Relaxed structures from a DFT study of interstitial Cr in YOF (R-3m)

They can include metastable forms and reference structures, such as a clean host or a free molecule. Learned potentials proposed many of the starting structures, and made any amorphous part.

A periodic cell (CrF22O22Y22, charge +2, net moment 4 μB), relaxed in HSE06:
67
Lattice="7.5924 -6.5752 0 -7.5924 -2.1917 6.2998 -1.8981 -7.6711 -6.2998" pbc="T T T"
F -0.012 -8.744 -5.624
Y 3.779 -13.138 -4.592
Y 1.881 -9.84 -4.594
Y -1.798 -9.782 -4.511
O -0.004 -10.938 -4.006
O 3.805 -10.928 -4.026
O 1.876 -7.665 -4.03
O -1.911 -7.646 -4.005
O -0.026 -13.133 -2.311
O -5.687 -9.873 -2.325
O -1.963 -9.872 -2.316
O 1.856 -9.854 -2.325
O -3.824 -6.58 -2.33
O -0.01 -6.585 -2.326
O 5.671 -9.861 -2.048
Y 3.643 -11.02 -1.833
Y 1.876 -7.67 -1.77
Y 0.109 -4.454 -1.821
Y -0.033 -10.96 -1.74
Y -3.825 -10.943 -1.703
Y -5.72 -7.661 -1.742
Y -1.924 -7.661 -1.747
F 1.853 -12.057 -0.727
F -5.723 -12.043 -0.702
F -1.915 -12.042 -0.663
F -7.603 -8.762 -0.72
F -0.039 -8.76 -0.719
F -3.825 -8.745 -0.709
F 1.904 -5.478 -0.727
F 3.78 -8.753 -0.645
F -1.905 -5.475 -0.64
F -0.048 -2.189 -0.626
Cr -1.922 -3.275 -0.04
F -3.821 -10.944 0.637
F 5.661 -7.615 0.607
F -3.823 -4.378 0.584
F 0.001 -4.382 0.613
F -1.915 -14.245 0.675
F -0.01 -10.949 0.678
F -1.926 -7.692 0.695
F -5.723 -7.647 0.683
F 1.853 -7.648 0.677
F 3.785 -4.372 0.683
Y -1.912 -12.047 1.698
Y -7.608 -8.754 1.71
Y -3.846 -8.764 1.709
Y -0.017 -8.773 1.709
Y -5.711 -5.46 1.711
Y 1.873 -5.453 1.733
Y 3.65 -8.675 1.78
Y -1.914 -5.606 1.788
O -1.922 -3.264 1.962
O -1.925 -9.891 2.282
O 1.866 -9.853 2.287
O -3.825 -6.569 2.292
O -0.015 -6.584 2.294
O -7.633 -6.546 2.287
O 3.76 -6.544 2.296
O -3.829 -8.737 3.966
O -0.01 -8.746 3.979
O -5.702 -5.458 3.976
O -1.912 -5.412 3.976
Y -1.926 -9.7 4.471
Y -5.715 -3.276 4.547
Y -3.817 -6.545 4.557
Y 0.007 -6.546 4.555
F -1.917 -7.611 5.555

A periodic cell (CrF22O22Y22, charge -2, net moment 2 μB), relaxed in DD-RSH-CAM:
67
Lattice="7.5924 -6.5752 0 -7.5924 -2.1917 6.2998 -1.8981 -7.6711 -6.2998" pbc="T T T"
F -0.006 -8.758 -5.709
Y 3.772 -13.127 -4.558
Y 1.775 -9.854 -4.57
Y -1.798 -9.801 -4.484
Y 0.045 -6.729 -4.461
O -0.021 -11.102 -4.056
O -1.974 -7.599 -4.054
O 3.817 -10.997 -4.021
Cr 3.842 -8.778 -3.166
O 0.022 -13.179 -2.322
O -5.707 -9.87 -2.302
O -1.994 -9.938 -2.252
O 2.129 -9.874 -2.275
O 5.577 -9.814 -2.31
O -3.806 -6.653 -2.296
O -0.021 -6.434 -2.248
Y 0.044 -10.816 -1.851
Y -1.782 -7.753 -1.83
Y -0.045 -4.317 -1.751
Y 3.833 -11.109 -1.686
Y -3.828 -10.977 -1.726
Y -5.707 -7.683 -1.749
Y 1.769 -7.688 -1.738
Y 5.709 -7.606 -1.637
F -5.746 -12.07 -0.716
F -1.826 -12.086 -0.73
F 1.883 -12.063 -0.683
F -7.569 -8.782 -0.711
F -3.815 -8.775 -0.67
F -1.899 -5.481 -0.657
F 1.863 -5.445 -0.674
F -0.001 -2.178 -0.696
F -0.013 -8.799 -0.594
F 3.81 -8.674 -0.57
F -1.85 -14.261 0.646
F -3.763 -11.049 0.571
F 0 -10.943 0.717
F -5.697 -7.65 0.692
F -1.869 -7.658 0.69
F 1.827 -7.679 0.712
F 5.726 -7.656 0.718
F -3.809 -4.374 0.683
F -0.038 -4.379 0.688
F 3.781 -4.41 0.651
Y -1.847 -12.137 1.63
Y 3.81 -8.771 1.726
Y -3.759 -8.63 1.672
Y -5.727 -5.475 1.74
Y 1.884 -5.536 1.724
Y -0.05 -8.789 1.778
Y -1.877 -5.433 1.752
O -5.459 -9.858 2.269
O -2.009 -9.899 2.323
O 1.884 -9.855 2.289
O -7.571 -6.579 2.312
O -0.026 -6.581 2.309
O 3.786 -6.603 2.278
O -3.797 -6.489 2.289
O -1.917 -3.285 2.297
O -3.782 -8.698 4.023
O 0.012 -8.75 3.999
O -5.712 -5.462 3.994
O -1.892 -5.483 4.016
Y -5.696 -3.277 4.534
Y -3.816 -6.577 4.563
Y 0.036 -6.544 4.568
F -1.869 -7.639 5.632

A periodic cell (CrF22O22Y22, charge -2, net moment 4 μB), relaxed in DD-RSH-CAM:
67
Lattice="7.5924 -6.5752 0 -7.5924 -2.1917 6.2998 -1.8981 -7.6711 -6.2998" pbc="T T T"
F -0.018 -8.766 -5.713
Y 3.764 -13.096 -4.56
Y 1.688 -9.843 -4.568
Y -1.827 -9.802 -4.477
Y 0.011 -6.723 -4.488
O -0.037 -11.104 -4.07
O 3.814 -10.949 -3.992
O -2.003 -7.597 -4.049
Cr 3.822 -8.777 -3.17
O 0.02 -13.163 -2.319
O -5.704 -9.865 -2.296
O 5.604 -9.874 -2.263
O -3.815 -6.631 -2.294
O -2.015 -9.928 -2.243
O 2.037 -9.91 -2.247
O -0.03 -6.428 -2.234
Y 0.009 -10.831 -1.832
Y -1.799 -7.74 -1.818
Y -0.012 -4.27 -1.772
Y 3.806 -11.133 -1.651
Y -3.847 -10.977 -1.713
Y -5.719 -7.688 -1.745
Y 1.692 -7.684 -1.737
Y 5.834 -7.641 -1.678
F -5.742 -12.068 -0.689
F -1.828 -12.069 -0.693
F 1.902 -12.078 -0.68
F -7.561 -8.763 -0.683
F -3.818 -8.766 -0.67
F -1.926 -5.493 -0.658
F 1.894 -5.484 -0.68
F -0.032 -8.78 -0.588
F 3.819 -8.697 -0.607
F 0.014 -2.178 -0.627
F -3.773 -11.029 0.602
F 0.028 -10.96 0.631
F -1.882 -14.23 0.659
F -1.887 -7.652 0.689
F 1.834 -7.677 0.68
F 5.732 -7.652 0.687
F -5.667 -7.637 0.674
F -3.796 -4.382 0.678
F -0.034 -4.398 0.667
F 3.786 -4.39 0.664
Y -3.776 -8.595 1.645
Y -1.734 -12.105 1.673
Y 3.839 -8.758 1.711
Y 1.872 -5.549 1.716
Y -1.867 -5.448 1.747
Y -0.017 -8.845 1.806
Y -5.755 -5.446 1.778
O -5.546 -9.815 2.241
O -1.982 -9.846 2.265
O 1.968 -9.817 2.255
O -7.565 -6.673 2.263
O -0.018 -6.582 2.307
O 3.789 -6.589 2.273
O -3.784 -6.512 2.287
O -1.905 -3.29 2.292
O -3.765 -8.763 3.992
O 0.024 -8.67 4.047
O -5.626 -5.518 4.02
O -1.893 -5.481 4.025
Y -5.726 -3.314 4.496
Y -3.783 -6.619 4.563
Y 0.037 -6.517 4.573
F -1.88 -7.664 5.632

A periodic cell (CrF22O22Y22, charge -1, net moment 3 μB), relaxed in DD-RSH-CAM with forces of up to 0.21 eV/Å left:
67
Lattice="7.5924 -6.5752 0 -7.5924 -2.1917 6.2998 -1.8981 -7.6711 -6.2998" pbc="T T T"
F -0.003 -8.756 -5.669
Y 3.79 -13.14 -4.558
Y 1.818 -9.891 -4.608
Y -1.847 -9.831 -4.513
O -0.018 -11.054 -4.033
O 3.808 -10.999 -4.031
O -1.935 -7.63 -4.03
Cr 3.822 -8.797 -3.177
O 0.02 -13.162 -2.316
O -5.701 -9.87 -2.299
O -1.953 -9.911 -2.274
O 2.096 -9.859 -2.297
O 5.572 -9.823 -2.312
O -3.795 -6.651 -2.295
O -0.01 -6.482 -2.274
Y 0.045 -10.873 -1.822
Y -5.706 -7.686 -1.753
Y -1.823 -7.725 -1.801
Y -0.04 -4.337 -1.755
Y 3.818 -11.103 -1.68
Y -3.808 -10.965 -1.734
Y 1.821 -7.655 -1.706
Y 5.708 -7.61 -1.65
F -5.744 -12.067 -0.718
F -1.824 -12.075 -0.731
F 1.875 -12.062 -0.684
F -7.574 -8.78 -0.713
F -3.797 -8.768 -0.679
F -1.888 -5.495 -0.673
F 1.853 -5.447 -0.673
F -0.006 -2.187 -0.692
F -0.003 -8.796 -0.639
F 3.797 -8.675 -0.57
F -3.777 -11.046 0.57
F -1.84 -14.272 0.662
F -0.003 -10.939 0.715
F -5.707 -7.664 0.693
F -1.868 -7.665 0.692
F 1.832 -7.669 0.717
F 5.732 -7.654 0.719
F -3.804 -4.376 0.683
F -0.033 -4.371 0.696
F 3.777 -4.409 0.657
Y -1.849 -12.133 1.635
Y 3.8 -8.766 1.736
Y -3.775 -8.633 1.675
Y -5.719 -5.468 1.747
Y 1.886 -5.516 1.732
Y -7.548 -8.866 1.809
Y -0.045 -8.784 1.77
Y -1.88 -5.441 1.755
O -5.489 -9.88 2.292
O -2.024 -9.902 2.323
O 1.886 -9.853 2.294
O -7.572 -6.588 2.311
O -0.02 -6.578 2.311
O 3.789 -6.594 2.283
O -3.797 -6.494 2.291
O -1.907 -3.277 2.293
O 0.003 -8.754 3.991
O -3.796 -8.691 4.034
O -5.718 -5.464 3.995
O -1.893 -5.472 4.013
Y -5.702 -3.279 4.541
Y -3.813 -6.564 4.561
Y 0.023 -6.551 4.562
F -1.867 -7.636 5.633

A periodic cell (CrF22O22Y22, charge -1, net moment 5 μB), relaxed in DD-RSH-CAM:
67
Lattice="7.5924 -6.5752 0 -7.5924 -2.1917 6.2998 -1.8981 -7.6711 -6.2998" pbc="T T T"
F -0.018 -8.759 -5.708
Y 3.762 -13.11 -4.553
Y 1.681 -9.843 -4.562
Y -1.826 -9.803 -4.48
Y 0.018 -6.722 -4.476
O -0.035 -11.102 -4.067
O 3.83 -10.952 -3.999
O -1.998 -7.599 -4.049
Cr 3.826 -8.788 -3.18
O 0.018 -13.166 -2.318
O -5.704 -9.865 -2.298
O 2.051 -9.913 -2.251
O 5.667 -9.834 -2.284
O -3.811 -6.622 -2.292
O -2.009 -9.936 -2.248
O -0.032 -6.435 -2.245
Y 0.015 -10.834 -1.84
Y -1.802 -7.751 -1.829
Y 3.829 -11.122 -1.657
Y -3.838 -10.979 -1.721
Y -5.714 -7.679 -1.747
Y 1.691 -7.695 -1.746
Y -0.017 -4.322 -1.728
Y 5.767 -7.598 -1.628
F -5.746 -12.068 -0.693
F -1.827 -12.087 -0.707
F 1.901 -12.071 -0.678
F -7.571 -8.771 -0.702
F -3.81 -8.76 -0.669
F -1.915 -5.486 -0.658
F 1.882 -5.472 -0.69
F 0.009 -2.166 -0.694
F -0.029 -8.79 -0.596
F 3.819 -8.7 -0.609
F -3.757 -11.024 0.602
F -1.858 -14.245 0.662
F 0.017 -10.963 0.704
F 1.835 -7.684 0.684
F 5.723 -7.654 0.697
F -5.682 -7.645 0.691
F -1.878 -7.649 0.694
F -3.806 -4.381 0.684
F -0.035 -4.385 0.674
F 3.783 -4.392 0.665
Y -1.789 -12.145 1.622
Y -3.756 -8.613 1.647
Y 3.812 -8.768 1.721
Y -5.711 -5.477 1.737
Y 1.885 -5.542 1.721
Y -0.022 -8.778 1.762
Y -1.869 -5.436 1.753
O -5.53 -9.819 2.244
O -1.914 -9.873 2.296
O 1.894 -9.858 2.29
O -7.573 -6.576 2.3
O -0.016 -6.581 2.31
O 3.79 -6.597 2.277
O -3.787 -6.518 2.29
O -1.917 -3.286 2.292
O 0.013 -8.751 4.012
O -3.759 -8.748 3.997
O -5.694 -5.469 3.992
O -1.897 -5.488 4.021
Y -5.68 -3.278 4.534
Y -3.811 -6.593 4.564
Y 0.04 -6.542 4.564
F -1.873 -7.654 5.631

A periodic cell (CrF22O22Y22, net moment 2 μB), relaxed in DD-RSH-CAM with forces of up to 0.12 eV/Å left:
67
Lattice="7.5924 -6.5752 0 -7.5924 -2.1917 6.2998 -1.8981 -7.6711 -6.2998" pbc="T T T"
F -0.024 -8.765 -5.637
Y 1.843 -9.863 -4.654
Y -1.907 -9.854 -4.551
Y 3.792 -13.109 -4.541
O -0.009 -10.957 -3.996
O 3.832 -10.82 -3.981
O -1.899 -7.66 -3.997
O 1.859 -7.642 -4.048
Cr 3.796 -8.766 -3.153
O 0.007 -13.142 -2.31
O -5.692 -9.861 -2.287
O -1.893 -9.866 -2.306
O 5.737 -9.893 -2.255
O 1.996 -9.763 -2.331
O 3.763 -6.713 -2.322
O -3.803 -6.573 -2.327
O -0.044 -6.55 -2.288
Y -3.789 -10.963 -1.756
Y 0.037 -10.933 -1.773
Y -5.7 -7.668 -1.759
Y -1.911 -7.675 -1.756
Y 3.821 -11.006 -1.656
Y 5.75 -7.671 -1.65
Y 1.805 -7.621 -1.672
Y -0.001 -4.372 -1.741
F -5.725 -12.092 -0.733
F -1.849 -12.059 -0.714
F 1.88 -12.014 -0.717
F -7.597 -8.752 -0.698
F -0.017 -8.788 -0.703
F -3.788 -8.724 -0.734
F 1.928 -5.462 -0.679
F 0.027 -2.194 -0.666
F 3.829 -8.784 -0.561
F -1.911 -5.528 -0.641
F -3.827 -10.941 0.558
F -5.68 -7.623 0.638
F -1.925 -14.263 0.676
F 0.019 -10.938 0.699
F -1.878 -7.711 0.714
F 1.851 -7.667 0.711
F 5.727 -7.633 0.73
F -3.802 -4.425 0.73
F 0.007 -4.399 0.695
F 3.824 -4.386 0.709
Y -1.803 -12.105 1.669
Y -7.588 -8.779 1.737
Y -3.819 -8.719 1.652
Y -0.034 -8.792 1.77
Y 3.792 -8.763 1.753
Y -5.679 -5.475 1.752
Y -1.889 -5.482 1.756
Y 1.892 -5.483 1.751
O -1.994 -9.963 2.328
O 1.895 -9.859 2.302
O -7.546 -6.601 2.284
O -3.787 -6.577 2.322
O -0.004 -6.583 2.307
O 3.793 -6.573 2.288
O -1.898 -3.289 2.283
O 0.011 -8.768 3.992
O -5.691 -5.49 3.993
O -1.892 -5.482 4.009
Y -3.789 -6.617 4.537
Y 0.008 -6.571 4.546
Y -5.684 -3.296 4.548
F -1.923 -7.669 5.587

A periodic cell (CrF22O22Y22, net moment 4 μB), relaxed in DD-RSH-CAM with forces of up to 0.11 eV/Å left:
67
Lattice="7.5924 -6.5752 0 -7.5924 -2.1917 6.2998 -1.8981 -7.6711 -6.2998" pbc="T T T"
F -0.011 -8.769 -5.665
Y 3.776 -13.117 -4.553
Y 1.739 -9.888 -4.601
Y -1.878 -9.834 -4.513
O -0.035 -11.05 -4.044
O 3.803 -10.936 -4.01
O -1.958 -7.63 -4.031
Cr 3.808 -8.768 -3.151
O 0.012 -13.152 -2.31
O -5.694 -9.869 -2.294
O -1.964 -9.908 -2.275
O 1.986 -9.898 -2.27
O 5.674 -9.833 -2.304
O -3.806 -6.607 -2.303
O -0.032 -6.48 -2.265
Y 0.011 -10.898 -1.798
Y -5.712 -7.684 -1.75
Y -1.861 -7.718 -1.799
Y -3.816 -10.973 -1.729
Y 1.729 -7.655 -1.705
Y -0.017 -4.337 -1.737
Y 3.807 -11.096 -1.649
Y 5.789 -7.599 -1.643
F -5.73 -12.078 -0.688
F -1.85 -12.074 -0.698
F 1.903 -12.076 -0.688
F -7.568 -8.763 -0.679
F -3.788 -8.737 -0.695
F -1.92 -5.486 -0.679
F 1.887 -5.479 -0.696
F 0.007 -2.172 -0.687
F -0.03 -8.773 -0.629
F 3.817 -8.768 -0.616
F -3.777 -10.965 0.612
F -1.876 -14.25 0.676
F 0.024 -10.969 0.684
F -5.669 -7.655 0.69
F 1.856 -7.675 0.677
F -1.888 -7.644 0.69
F 5.719 -7.647 0.691
F -3.809 -4.41 0.702
F -0.027 -4.388 0.67
F 3.781 -4.391 0.679
Y -1.79 -12.127 1.64
Y -3.767 -8.634 1.642
Y 3.805 -8.768 1.726
Y -5.695 -5.473 1.747
Y 1.886 -5.522 1.73
Y -7.574 -8.852 1.784
Y -0.015 -8.773 1.761
Y -1.874 -5.45 1.753
O -1.897 -9.867 2.291
O 1.896 -9.854 2.292
O -5.583 -9.847 2.275
O -7.571 -6.59 2.289
O -0.006 -6.581 2.306
O 3.789 -6.591 2.284
O -3.787 -6.54 2.302
O -1.907 -3.28 2.286
O -3.774 -8.782 4.01
O 0.026 -8.746 4.021
O -5.696 -5.475 3.996
O -1.895 -5.48 4.013
Y -5.672 -3.284 4.541
Y -3.802 -6.6 4.552
Y 0.026 -6.545 4.559
F -1.883 -7.651 5.619

A periodic cell (CrF22O22Y22, charge +1, net moment 1 μB), relaxed in DD-RSH-CAM:
67
Lattice="7.5924 -6.5752 0 -7.5924 -2.1917 6.2998 -1.8981 -7.6711 -6.2998" pbc="T T T"
F 0.001 -8.751 -5.614
Y 1.838 -9.903 -4.666
Y 3.801 -13.125 -4.549
Y -1.906 -9.859 -4.55
O 0.004 -10.952 -3.991
O 3.801 -10.82 -4.005
O -1.879 -7.659 -3.996
O 2.01 -7.738 -4.006
Cr 3.797 -8.767 -3.152
O 0.01 -13.143 -2.316
O -5.692 -9.87 -2.284
O -1.892 -9.866 -2.304
O 2.017 -9.795 -2.3
O 5.584 -9.796 -2.297
O 3.794 -6.713 -2.299
O -3.797 -6.566 -2.326
O 0.007 -6.564 -2.311
Y -3.792 -10.961 -1.754
Y 0.026 -10.946 -1.761
Y -5.707 -7.68 -1.76
Y -1.896 -7.678 -1.762
Y -0.025 -4.363 -1.75
Y 3.797 -11.033 -1.642
Y 1.833 -7.631 -1.64
Y 5.757 -7.63 -1.638
F -5.74 -12.106 -0.72
F -1.838 -12.069 -0.718
F 1.881 -12.051 -0.698
F -7.599 -8.758 -0.701
F -0.005 -8.784 -0.71
F -3.789 -8.708 -0.718
F -1.882 -5.48 -0.701
F 1.912 -5.465 -0.698
F 0.002 -2.208 -0.689
F 3.804 -8.765 -0.554
F -3.801 -10.96 0.55
F -1.909 -14.261 0.695
F 0.008 -10.941 0.706
F -5.708 -7.67 0.697
F -1.878 -7.674 0.694
F 1.841 -7.657 0.715
F 5.742 -7.619 0.717
F -3.801 -4.442 0.714
F 0.009 -4.392 0.697
F 3.813 -4.401 0.707
Y -1.83 -12.095 1.637
Y -3.795 -8.692 1.639
Y -7.565 -8.787 1.746
Y 1.89 -5.489 1.748
Y -0.024 -8.779 1.758
Y 3.794 -8.765 1.751
Y -5.694 -5.473 1.759
Y -1.883 -5.47 1.757
O -2.015 -9.93 2.296
O 1.894 -9.86 2.3
O -7.597 -6.586 2.308
O -3.793 -6.584 2.322
O -0.007 -6.583 2.312
O 3.8 -6.58 2.293
O -1.898 -3.28 2.28
O -0.001 -8.773 3.988
O -5.711 -5.492 3.992
O -1.899 -5.474 4.003
Y -3.798 -6.6 4.545
Y 0.011 -6.566 4.548
Y -5.684 -3.291 4.546
F -1.912 -7.654 5.59

A periodic cell (CrF22O22Y22, charge +1, net moment 5 μB), relaxed in DD-RSH-CAM with forces of up to 0.11 eV/Å left:
67
Lattice="7.5924 -6.5752 0 -7.5924 -2.1917 6.2998 -1.8981 -7.6711 -6.2998" pbc="T T T"
F -0.009 -8.772 -5.617
Y 1.8 -9.927 -4.663
Y 3.801 -13.133 -4.549
Y -1.918 -9.861 -4.546
O -0.012 -10.963 -4.014
O 3.8 -10.925 -4.012
O -1.886 -7.668 -3.996
O 1.924 -7.691 -4.014
Cr 3.797 -8.767 -3.152
O 0.011 -13.145 -2.312
O -5.683 -9.875 -2.285
O -1.897 -9.874 -2.297
O 1.926 -9.846 -2.292
O 5.671 -9.843 -2.29
O -3.803 -6.587 -2.302
O -0.012 -6.563 -2.293
Y 0.022 -10.952 -1.758
Y -5.713 -7.692 -1.762
Y -1.903 -7.688 -1.761
Y -3.792 -10.963 -1.744
Y -0.022 -4.357 -1.745
Y 3.796 -11.076 -1.644
Y 1.794 -7.606 -1.644
Y 5.795 -7.607 -1.64
F -5.732 -12.096 -0.7
F -1.841 -12.071 -0.696
F 1.897 -12.071 -0.696
F -7.584 -8.764 -0.695
F -0.022 -8.767 -0.695
F -3.79 -8.723 -0.7
F -1.903 -5.495 -0.693
F 1.882 -5.463 -0.693
F 0.012 -2.186 -0.686
F 3.8 -8.763 -0.6
F -3.797 -10.963 0.596
F -1.879 -14.263 0.689
F 0.024 -10.959 0.691
F -5.687 -7.656 0.69
F -1.894 -7.654 0.692
F 1.844 -7.654 0.693
F 5.734 -7.629 0.697
F -3.8 -4.427 0.696
F -0.006 -4.387 0.692
F 3.787 -4.405 0.692
Y -1.791 -12.119 1.641
Y -3.793 -8.649 1.64
Y -7.568 -8.793 1.741
Y 3.794 -8.763 1.74
Y 1.883 -5.498 1.749
Y -0.02 -8.774 1.755
Y -5.687 -5.462 1.757
Y -1.877 -5.458 1.758
O -1.924 -9.88 2.289
O 1.9 -9.851 2.293
O -7.578 -6.588 2.289
O -3.787 -6.564 2.298
O -0.008 -6.581 2.308
O 3.796 -6.583 2.288
O -1.907 -3.276 2.282
O -3.798 -8.8 4.009
O 0.015 -8.762 4.01
O -5.704 -5.482 3.992
O -1.896 -5.471 4.008
Y -3.799 -6.593 4.546
Y 0.017 -6.556 4.548
Y -5.672 -3.29 4.543
F -1.886 -7.649 5.604

A periodic cell (CrF22O22Y22, charge +2, net moment 4 μB), relaxed in DD-RSH-CAM with forces of up to 0.12 eV/Å left:
67
Lattice="7.5924 -6.5752 0 -7.5924 -2.1917 6.2998 -1.8981 -7.6711 -6.2998" pbc="T T T"
F -0.015 -8.746 -5.621
Y 3.778 -13.141 -4.594
Y 1.879 -9.838 -4.597
Y -1.798 -9.783 -4.508
O -0.005 -10.938 -4.003
O 3.802 -10.929 -4.027
O 1.876 -7.664 -4.03
O -1.911 -7.649 -4.004
O -0.027 -13.134 -2.312
O -5.688 -9.872 -2.324
O -1.961 -9.871 -2.314
O 1.857 -9.853 -2.327
O -3.824 -6.577 -2.332
O -0.009 -6.583 -2.328
O 5.67 -9.862 -2.049
Y 3.641 -11.02 -1.837
Y 1.878 -7.669 -1.77
Y 0.11 -4.454 -1.824
Y -0.031 -10.962 -1.738
Y -3.826 -10.943 -1.696
Y -5.719 -7.661 -1.74
Y -1.923 -7.658 -1.745
F 1.855 -12.056 -0.733
F -5.723 -12.044 -0.701
F -1.914 -12.042 -0.661
F -7.605 -8.762 -0.72
F -0.038 -8.758 -0.719
F -3.822 -8.745 -0.71
F 1.9 -5.477 -0.732
F 3.788 -8.756 -0.638
F -1.903 -5.465 -0.633
F -0.057 -2.194 -0.618
Cr -1.922 -3.275 -0.041
F -3.822 -10.943 0.635
F 5.659 -7.622 0.6
F -3.817 -4.375 0.574
F -0.005 -4.379 0.607
F -1.918 -14.246 0.676
F -0.009 -10.948 0.679
F -1.925 -7.686 0.698
F -5.72 -7.646 0.683
F 1.856 -7.649 0.681
F 3.783 -4.374 0.683
Y -1.911 -12.047 1.694
Y -7.608 -8.756 1.709
Y -3.846 -8.763 1.707
Y -0.015 -8.772 1.709
Y -5.71 -5.458 1.708
Y 1.871 -5.454 1.733
Y 3.65 -8.676 1.784
Y -1.914 -5.605 1.792
O -1.922 -3.263 1.961
O -1.924 -9.889 2.281
O 1.867 -9.852 2.289
O -3.824 -6.568 2.294
O -0.017 -6.584 2.297
O -7.632 -6.547 2.286
O 3.758 -6.546 2.299
O -3.827 -8.738 3.963
O -0.011 -8.747 3.977
O -5.703 -5.46 3.974
O -1.913 -5.413 3.977
Y -1.925 -9.7 4.467
Y -5.716 -3.276 4.549
Y -3.818 -6.547 4.559
Y 0.006 -6.547 4.558
F -1.918 -7.615 5.551
